Computed values

As measured, undoped Ba2WO5 (Pnma) has a band gap of 3.9 eV (powder, UV-vis diffuse reflectance).
Q: What does TPSSh give for a Sc atom occupying a W lattice site in orthorhombic barium tungsten oxide (Ba$_{2}$WO$_{5}$) [Pnma] (1 out of 4)?
A: The calculated largest gap near E$_{F}$ is 1.729 eV, the calculated ε(lowest unoccupied) − ε(highest occupied) is 1.267 eV, the net spin magnetic moment per cell is 3 μB and the maximum spin magnetic moment on a single atom is 0.803 μB.

Task: estimate the PBEsol result for Ba2Ir3O8 [C2/m].
Answer: compression modulus 122 GPa

Task: estimate the r2SCAN result for a (100)-oriented surface of orthorhombic magnesium zirconium nitride (MgZrN$_{2}$) [Pnma] (9.6 Å thick).
Answer: electron affinity (EA) 2.1 eV

Task: estimate the PBEsol result for a (10$\bar{1}$0)-oriented surface of trigonal intermetallic Mg$_{3}$Y$_{2}$Au$_{4}$ [P$\bar{3}$m1] (8.2 Å thick) (remark: doubtful: the cells may differ in a second way, such as a distortion that only some of them made, so their differences needn't come from the stated change).
Answer: work function φ 3.3 eV

Q: What does SevenNet-l3i5+D3(BJ) (machine-learned potential) give for a two-dimensional crystal of trigonal Nb$_{2}$CSTe [P3m1] (2L)?
A: The cleavage energy is 0.7 J m-2.

Task: estimate the PBEsol result for Ta substituting for Zr in Ba3Zr2PbO9 [P-3m1] (1 in 6).
Answer: ΔE$_{sub}$ 1.6 eV

Task: estimate the r2SCAN+rVV10+SOC result for a neutral Bi vacancy in Y6PdBi2 [P31m] (27-atom cell, from the pure elements) (remark: doubtful: it includes the strain energy of another functional's geometry).
Answer: formation enthalpy 3.7 eV

Task: estimate the RS-DDH result for Re2 S1 Se3 [No. 2].
Answer: calculated largest gap near E$_{F}$ 1.500 eV and calculated ε(lowest unoccupied) − ε(highest occupied) 1.500 eV

Q: What does HSE06 give for the (101) surface of IrPt4Ni5 [P4/mmm] (10.6 Å film)?
A: The calculated bandgap is 0.0 eV.

Q: What does MACE-MPA-0 (machine-learned potential) give for cubic rhodium aluminum boride (Rh$_{6}$Al$_{2}$B) [Fm$\bar{3}$m]?
A: The compression modulus is 213 GPa.

Q: What does r2SCAN give for the neutral Fe vacancy (14-fold site) in orthorhombic Fe$_{12}$B$_{5}$Si [Immm] (36-site supercell) (remark: doubtful: the cells may differ in a second way, such as a distortion that only some of them made, so their differences needn't come from the stated change)?
A: The average DOS within approximately ±0.4 eV of the Fermi level is 0.539 states/eV per atom, the spin polarisation in the vicinity of the Fermi level is -36.19 %, the net spin magnetic moment per cell is 52.57 μB and the maximum spin magnetic moment on a single atom is 2.817 μB.

Q: What does HSE06 give for tetragonal NbW$_{2}$Ge$_{2}$Si$_{4}$ [I4mm]?
A: The average DOS within approximately ±0.2 eV of the Fermi level is 0.177 states/eV per atom.

Q: What does r2SCAN+SOC give for an In atom occupying a Sn lattice site in tetragonal intermetallic La$_{6}$SnBi [P4/mmm] (1 out of 4)?
A: The average DOS within approximately ±0.4 eV of the Fermi level is 1.190 states/eV per atom.

Task: estimate the PBEsol result for orthorhombic intermetallic Pd$_{6}$Au$_{5}$In [Immm] (remark: without LO-TO splitting).
Answer: highest optical phonon frequency at Γ 195 1/cm

Task: estimate the r2SCAN result for a P atom occupying an O lattice site (site 3 of 4) in monoclinic Cu$_{2}$SO$_{5}$ [C2/m] (1 out of 20).
Answer: ΔE$_{sub}$ 3.1 eV

Q: What does HSE06 give for a Cr atom occupying a Pt lattice site in triclinic copper platinum fluoride (CuPtF$_{6}$) [P$\bar{1}$] (1 out of 6)?
A: The ΔE$_{sub}$ is -5.6 eV.

Task: estimate the HSE06 result for a (101)-oriented surface of tetragonal cobalt germanide (CoGe$_{2}$) [I4/mcm] (3.8 Å thick) (remark: doubtful: it includes the strain energy of another functional's geometry).
Answer: surface energy γ 1.1 J m-2

Q: What does r2SCAN+D3(BJ) give for a Sn atom occupying an As lattice site in monoclinic Al$_{6}$N$_{3}$P$_{2}$As [Pm] (1 out of 4)?
A: The calculated ε(lowest unoccupied) − ε(highest occupied) is 0.000 eV.

Q: What does HSE06 give for a (101)-oriented surface of tetragonal intermetallic Zr$_{4}$PdAg [P4/mmm] (12.6 Å thick)?
A: The work function φ is 3.2 eV.

Q: What does r2SCAN give for trigonal intermetallic La$_{6}$RhCo$_{2}$ [P$\bar{3}$1m]?
A: The average DOS within approximately ±0.2 eV of the Fermi level is 0.873 states/eV per atom.

Task: estimate the PBEsol result for a neutral C interstitial defect in monoclinic intermetallic Co$_{5}$Ag$_{3}$ [P2/m] (Ag-rich case, periodic cell with 32 atoms).
Answer: formation enthalpy 1.1 eV

Task: estimate the PBEsol result for hexagonal Nb$_{2}$CSi [P6$_{3}$/mmc].
Answer: compression modulus 222 GPa

Task: estimate the HISS result for a (101)-oriented surface of tetragonal intermetallic YCu$_{4}$Al$_{2}$ [I4/mmm] (11.9 Å thick).
Answer: average DOS within approximately ±0.2 eV of the Fermi level 0.255 states/eV per atom

Task: estimate the BLYP result for an In atom occupying an Al lattice site in orthorhombic tantalum aluminum silicide (Ta$_{5}$AlSi$_{2}$) [Fmmm] (1 out of 4) (remark: doubtful: it includes the strain energy of another functional's geometry).
Answer: ΔE$_{sub}$ 1.7 eV

Task: estimate the r2SCAN+rVV10 result for Sn substituting for Mg (next to 4 In and 8 Mg) in Mg6InAl [P4/mmm] (1 in 24).
Answer: average DOS within approximately ±0.4 eV of the Fermi level 0.395 states/eV per atom

Task: estimate the r2SCAN+rVV10 result for trigonal indium manganese vanadium fluoride (InMnVF$_{6}$) [P312].
Answer: maximum spin magnetic moment on a single atom 4.410 μB

Q: What does r2SCAN give for a (11$\bar{2}$0)-oriented surface of trigonal intermetallic Zr$_{2}$Ni$_{4}$ZnAl [P$\bar{3}$m1] (10.1 Å thick)?
A: The mean distance to the closest neighbouring atom is 2.468 Å, the distance between the top and bottom atomic planes of the slab is 8.210 Å and the separation of the closest pair of atoms is 2.402 Å.

Q: What does HISS give for the (11-20) surface of LiTbSe2 [R-3m] (4.0 Å film)?
A: The valence band maximum below the vacuum level is 6.3 eV.

Q: What does r2SCAN+SOC give for Cr3Si4 [I4/mmm]?
A: The calculated bandgap is 0.0 eV.

Task: estimate the r2SCAN result for orthorhombic intermetallic Sc$_{8}$Ag$_{4}$ZnCd$_{3}$ [Fmm2].
Answer: calculated bandgap 0.0 eV

Task: estimate the WC result for a (001)-oriented surface of monoclinic Ag$_{2}$SO$_{3}$ [P2$_{1}$/c] (4.7 Å thick).
Answer: valence band maximum below the vacuum level 5.8 eV

Q: What does mBEEF give for a Co atom occupying an Ag lattice site in delafossite AgAlO$_{2}$ [R$\bar{3}$m] (1 out of 7) (remark: doubtful: it includes the strain energy of another functional's geometry)?
A: The ΔE$_{sub}$ is 0.4 eV.